{"compound": "In3BN3P", "space_group": "P3m1", "system": "-2% biaxial strain in the (11-20) plane", "method": "N12", "calculated Eg [eV]": 0.00}
{"compound": "orthorhombic Cs4Ag2CuAuTe4", "space_group": "Imm2, #44", "method": "HSE", "calculated Eg [eV]": 0.90}
{"compound": "monoclinic Ag2PbSiS2Se2", "space_group": "C2, #5", "method": "HSE", "calculated Eg [eV]": 2.12}
{"compound": "Na2Ga2O2SSe", "space_group": "Pm", "system": "-1% biaxial strain in the (001) plane", "method": "HISS", "calculated Eg [eV]": 4.04}
{"compound": "MoTlOCl4", "space_group": "C2", "system": "+1.5% biaxial strain in the (100) plane", "method": "r²SCAN", "calculated Eg [eV]": 0.93}
{"compound": "orthorhombic RbBa2TaO5", "space_group": "Immm, #71", "system": "+1.6% (010) biaxial strain, out-of-plane dimension fixed", "method": "evGW0@PBEsol", "calculated Eg [eV]": 4.69}
{"compound": "In2Al4N5P", "space_group": "P3m1", "system": "on the lattice of Ga2Al4N5P", "method": "HSE", "calculated Eg [eV]": 0.00}
{"compound": "anatase-type ZrO2", "space_group": "I41/amd", "method": "SCAN+rVV10", "calculated Eg [eV]": 4.46, "experiment": "ZrO2 (phase not stated): band gap 5.8 eV (gate oxide)"}
{"compound": "triclinic Sn3PtS4Se2Te2", "space_group": "P1, #1", "method": "HSE06+D3(BJ)", "calculated Eg [eV]": 1.04}
{"compound": "rhombohedral CaY2SnO6", "space_group": "R3, #146", "system": "+1.5% biaxial strain parallel to (10-10)", "method": "B3PW91", "calculated Eg [eV]": 5.49}
{"compound": "hexagonal Sr3ZnMg3Si2", "space_group": "P-62m, #189", "system": "at the lattice parameters of Sr3ZnAl3Si2", "method": "HISS", "calculated Eg [eV]": 0.00}
{"compound": "cubic Nb6RhAu", "space_group": "Pm-3, #200", "method": "LDA", "calculated Eg [eV]": 0.00}
{"compound": "orthorhombic PbZnS2", "space_group": "Pmn2_1, #31", "method": "LDA", "remark": "doubtful: it relaxed to a cell whose proportions differ from the given one's by over 8%", "calculated Eg [eV]": 0.79}
{"compound": "hexagonal LiO", "system": "-0.5% strain applied along the [11-20] axis", "method": "DD-RSH-CAM", "calculated Eg [eV]": 6.99, "experiment": "unstrained LiO (P63/mmc): optical gap 3.0 eV (powder, 295 K, UV/Vis diffuse reflectance)"}
{"compound": "CdHg2ZnTe4", "space_group": "P-4m2", "system": "+2% biaxial strain in the (110) plane", "method": "PBEsol+D3", "calculated Eg [eV]": 0.00}
{"compound": "Y6BiO12", "space_group": "R-3", "system": "-2.4% uniaxial strain along [0001], other dimensions held", "method": "HSE", "calculated Eg [eV]": 0.00}